Computed values

With MEAM (force field), we obtain for 6H-silicon carbide ((0001) plane strained biaxially by +1.5%) a volume per atom of 10.6 A^3/atom. Measurements on unstrained SiC (6-layer polytype, P63mc) find a volume of 10.36 Å³/atom (diffraction).